Simulation summary

* CuBO2 (C2/c): r2SCAN+rVV10 cell volume per atom 10 A^3/atom
* CaInF6 (Fm-3m): PBEsol cell volume per atom 20 A^3/atom
* ordered ZnS0.4Se0.6 (I-4m2): PET-OMat-S (machine-learned potential) cell volume per atom 22 A^3/atom
* Mg3NSb (Pm-3m), at 10 GPa: MACE-MPA-0+D3(BJ) (machine-learned potential) cell volume per atom 15 A^3/atom
* Mo4TeSSe6 (Cm): rVV10 cell volume per atom 22 A^3/atom
* MgAg2 (C2/c): r²SCAN cell volume per atom 18 A^3/atom
* N (Cmcm), uniaxially strained by +3% along [010]: vdW-DF-cx cell volume per atom 18 A^3/atom
* LiHfRhSn (F-43m): LDA cell volume per atom 16 A^3/atom
* Pd7Ni (Fm-3m): vdW-DF-C09 (remark: doubtful: the run may have ended in a false, metastable or unconverged electronic or spin state) cell volume per atom 14 A^3/atom
* Rh2In2Sn (P-3m1): PET-MAD-S 1.6 (machine-learned potential) cell volume per atom 19 A^3/atom
* RbMgInF4 (I4mm): rev-vdW-DF2 cell volume per atom 17 A^3/atom
* chalcostibite CuSbS2, uniaxially strained by +0.5% along [001]: r²SCAN cell volume per atom 21 A^3/atom; vs measured: unstrained CuSbS2 (Pnma): volume = 20.69 Å³/atom (diffraction)